Computed values

1. Zn2Sn2AsP3 (C2): r2SCAN formation energy -0.3 eV/atom
2. MnAu5 (Pmmn), (101) surface: r2SCAN work function 4.6 eV
3. hexagonal Mn3Sn (P63/mmc), (11-20) surface: r2SCAN surface energy 1.2 J/m2
4. Zn5Se4S (R3m): r²SCAN+rVV10 formation energy -0.8 eV/atom
5. beta′-lithium nickel phosphate: r²SCAN+U bulk modulus 134 GPa; vs expt.: LiNiPO4 (Pnma): bulk modulus 94 GPa (powder, synchrotron XRD in a diamond anvil cell to 39.7 GPa)
6. Nb8TlC4 (C2/m): r2SCAN net magnetic moment 0.0 μB/atom
7. CaGa4O7 (C2/c): strained cells' stresses (r²SCAN) longitudinal modulus, as AMSET was given it 163 GPa
8. Ag2SbSe3 (C2/m), (021) surface: r²SCAN+rVV10 surface energy 0.2 J/m2
9. SrFeN2 (P-1): r2SCAN volume 14 Å³/atom
10. Li3BS3 (lithium orthothioborate) (Pnma): r2SCAN volume 18 Å³/atom; vs expt.: volume 18.05 Å³/atom (293 K, diffraction)
11. 2H-MoS2 (P63/mmc): r²SCAN+rVV10 volume 18 Å³/atom; vs expt.: volume 17.73 Å³/atom (diffraction)
12. G-phase Nb6Co16Ge7: r²SCAN+DMFT at 600 K with a fixed double counting, paramagnetic, with an assumed rate for phonons (remark: with mostly assumed scattering) resistivity at 600 K by DMFT 189 μΩ cm, paramagnet's Seebeck coefficient at 600 K by DMFT -17 μV/K